We ran r²SCAN on RbSb2(C2O4)F5 (P212121) and found that its volume is 16 Å³/atom.
When Cr2Pd8Ge (Immm) is calculated with r²SCAN, the volume is 15 Å³/atom.
We ran r²SCAN on CuBeAsO4 (I-4) and found that its volume is 11 Å³/atom.
When Ba2In3Sn4 (Cmce) is calculated with r²SCAN, the volume is 31 Å³/atom.
We ran r2SCAN+U on Cu2Mn2O7 (C2/c) and found that its volume is 12 Å³/atom.
We ran r²SCAN on Ba2CrO5 (C2/m) and found that its volume is 18 Å³/atom.
Measurements on ZrPd3 (P63/mmc) find a volume of 15.74 Å³/atom (diffraction). When D024 ZrPd3 (P63/mmc) is calculated with r²SCAN, the volume is 16 Å³/atom.
We ran r²SCAN on LaRh3BP (Cmcm) and found that its volume is 16 Å³/atom.